{"formula": "gamma-titanium aluminide", "sg": "P4/mmm, no. 123", "lab value": "formation enthalpy = -72.7 kJ/mol", "xc": "LDA", "formation energy [eV per atom]": -0.43}